r2SCAN run on Mg14GaAl (space group P-6m2) finished: volume per atom = 22 A^3/atom
r2SCAN run on MnFe₅(001) surface (space group #123) finished: surface energy γ = 1.8 J/m^2
HSE06 run on famatinite Cu₃SbS₄ finished: ΔHf = -0.3 eV/atom [experiment: formation enthalpy -248 kJ/mol (powder, 298 K, EMF)]
r2SCAN run on ReMn2B (space group Cmcm) finished: calculated band gap Eg = 0.0 eV
HSE06 run on Ba₃Ti₂O₇ (space group #139) finished: calculated smallest valence-to-conduction band separation at the same k-point = 3.42 eV
r2SCAN+rVV10 run on CsNdCdTe₃(010) surface (space group #63) (remark: 4f levels left out) finished: valence band maximum below the vacuum level = 3.1 eV
r2SCAN run on PrMgGa (space group #189) finished: volume per atom = 25 A^3/atom [experiment: volume 24.39 Å³/atom (diffraction)]
HSE06 run on CuGa₃As₂Te₂ (space group #115) finished: calculated band gap Eg = 0.9 eV
r2SCAN run on antiperovskite Li₃OBr finished: modulus of rigidity (G) = 40 GPa, tensile modulus = 96 GPa
HSE06 run on Rb2S3 (space group Cmc21) finished: calculated band gap Eg = 2.4 eV
r2SCAN run on Zr₂Zn(102) surface (space group #139) finished: workfunction = 3.7 eV
r2SCAN run on Ti2ZnN (space group P63/mmc) finished: ΔHf = -1.1 eV/atom
r2SCAN+U run on KLi₂FeO₃ (space group #63) finished: net moment per magnetic atom from an unconstrained noncollinear calculation = 0.00 μ_B
r2SCAN run on FeAl3Si2 (space group Pbcn) finished: modulus of rigidity (G) = 89 GPa, tensile modulus = 216 GPa
spin-polarised G₀W₀@HSE06 (with PBEsol+U's spin-orbit coupling added) run on CaV₂O₅ (space group #59) finished: conduction-band-edge exchange splitting ΔEex (G₀W₀/HSE06 + SOC) = 0.00 eV, Eg (HSE06+G0W0+SOC) = 3.99 eV, energy of the lowest unoccupied d state above the CBM (G0W0 on HSE06, with SOC) = 0.00 eV
r2SCAN run on blossite (Cu₂V₂O₇) finished: modulus of rigidity (G) = 30 GPa, tensile modulus = 81 GPa